Calculated properties

Task: estimate the DFT (PBEsol) result for Ti₄HgPbC₂ (P-6m2, No. 187) (under biaxial strain of +1% in the (11-20) plane, other dimensions fixed).
Answer: nearest-neighbor distance averaged over all atoms 2.346 angstrom, d_min(Pb–first shell) 3.036 angstrom and maximum first-shell bond length around lead 3.160 angstrom

Q: What does DFT (PBEsol) give for ordered Mg₀.₅Zn₀.₅O (P3m1, No. 156) (remark: doubtful: it includes the strain energy of another functional's geometry)?
A: The energy relative to the P-4m2 phase is -13.70 meV/atom.

Task: estimate the rVV10 result for HfPtSi (F-43m, No. 216).
Answer: conduction-band effective mass 1.05 m_e

Q: What does DFT-LDA give for Si₂CGe (Cm, No. 8) (uniaxial strain ε = +1.2% along [100])?
A: The V/N is 15 Å³/atom.

Task: estimate the rev-vdW-DF2 result for TiNbN₂ (P4/mmm, No. 123).
Answer: ΔEf -1.6 eV/atom

Q: What does HSE06@PBE give for InGaAlAs3 (Imm2)?
A: The calculated bandgap energy is 1.0 eV.

Q: What does PET-OMAD-S (machine-learned potential) give for InF₃ (indium(III) fluoride) (Pnma, No. 62)?
A: The V/N is 12 Å³/atom.
When InF3 (R-3c) is measured, the volume is 15.19 Å³/atom (diffraction).

Q: What does PBE+D3(BJ) give for ordered Sn₀.₂₅Si₀.₇₅C (Pmm2, No. 25)?
A: The conduction-band effective mass is 0.29 m_e.

Task: estimate the DFT (PBEsol) result for In₃NPAs (P3m1, No. 156).
Answer: V/N 23 Å³/atom

Task: estimate the r2SCAN+D3(BJ) result for NbPtTe₄ (P2/m, No. 10) (under 1.5 GPa pressure).
Answer: maximum first-shell bond length around tellurium 2.792 angstrom and ΔV/V -3.619 %

Task: estimate the HSEsol result for NdO₂ (neodymium dioxide) (Fm-3m, No. 225) (under 4 GPa pressure).
Answer: calculated bandgap energy 0.0 eV

Task: estimate the HSE06@PBE result for GaAl₂PAs₂ (P3m1, No. 156) (under 0.5 GPa pressure).
Answer: calculated direct gap Eg,dir 2.248 eV

Q: What does PBE+D3(BJ) give for WMoSe4 (P-3m1) (-0.5% uniaxial strain along [11-20])?
A: The V/N is 20 Å³/atom.

Task: estimate the GW (G0W0 from PBE) result for AlGa3N4 (P3m1) (-1.5% uniaxial strain along [11-20]).
Answer: calculated bandgap energy 3.6 eV
When AlGa3N4 (alloy, P63mc) is measured, the band gap is 3.95 eV (film, 106 nm, 300 K, spectroscopic ellipsometry).

Task: estimate the DFT (PBEsol) result for MgZn₂Se₃ (P3m1, No. 156).
Answer: bulk modulus 58 GPa

Q: What does GW (G0W0 from PBE) give for rock-salt YN (Fm-3m)?
A: The calculated bandgap energy is 0.5 eV.
Experimentally, it has a band gap of 1.5 eV.

Q: What does SCAN give for Sn₂GeSiO₆ (R3, No. 146)?
A: The calculated direct gap Eg,dir is 3.361 eV.

Task: estimate the PBE+D4 result for Si₂P₂O (Cmc2₁, No. 36) (-1% (001) biaxial strain) (remark: doubtful: the k-points may have missed a band edge, or a crossing of bands).
Answer: conduction-band effective mass 0.38 m_e

Task: estimate the DFT (PBEsol) result for Ba₂ZrPbO₆ (P4/mmm, No. 123) (uniaxial strain ε = +2% along [001]).
Answer: calculated direct gap Eg,dir 0.675 eV

Task: estimate the SCAN result for KBiHf₂O₆ (Pmm2, No. 25) (uniaxial strain ε = -1.5% along [010]) (remark: doubtful).
Answer: harmonic average of the effective mass of holes over crystal directions 1.701 m_e

Task: estimate the r2SCAN+D3(BJ) result for CuC₅N₃H₄S (P2₁, No. 4) (under 2 GPa pressure).
Answer: a-axis lattice constant 3.570 angstrom, cell parameter along the b axis 10.34 angstrom, c 7.948 angstrom, mass per unit volume 2.325 g cm⁻³, nearest-neighbor distance averaged over all atoms 1.226 angstrom and d_min(S–first shell) 1.630 angstrom

Q: What does DFT-LDA give for InGaPSb (P3m1, No. 156) (-2.4% (0001) biaxial strain)?
A: The V/N is 25 Å³/atom.

Q: What does DFT (r2SCAN) give for ordered NbAs₀.₇₅P₀.₂₅ (C2, No. 5)?
A: The d_min(Nb–first shell) is 2.561 angstrom and the maximum first-shell bond length around niobium is 2.632 angstrom.

Q: What does PET-OMat-S (machine-learned potential) give for InAlB₂N₄ (Pm, No. 6) (under biaxial strain of +3% in the (010) plane, other dimensions fixed)?
A: The elastic strain energy is 24.23 meV/atom and the average in-plane normal stress (+ tensile, − compressive) is 11.47 GPa.